Simulation summary

Q: What does r2SCAN+rVV10 give for Ag2SiSe3 in Cmc21?
A: The rigidity modulus is 12 GPa and the elastic modulus (E) is 34 GPa.

Q: What does HSE06 give for SrBiO₂Cl in Cmcm, #63?
A: The calculated band gap is 4.50 eV.
In the lab, it shows a band gap of 3.5 eV (powder).